1. LiAgGa2S4 (I-42m), +1.2% biaxial strain in the (001) plane: DFT-PBEsol ε_zz (z normal to the (001) plane) -1.343 %
2. Zn₃PbTe₄ (P6₃mc): DFT-PBE conduction-band effective mass 0.16 mₑ
3. ZrSiC₂ (Cm): DFT-HSE06 calculated min. direct gap 1.013 eV
4. 4H-germanium, +1% (0001) biaxial strain: GFN1-xTB (tight binding) cell volume per atom 24.7 A^3/atom [expt.: unstrained Ge (Fd-3m): volume = 22.64 Å³/atom (298 K, diffraction)]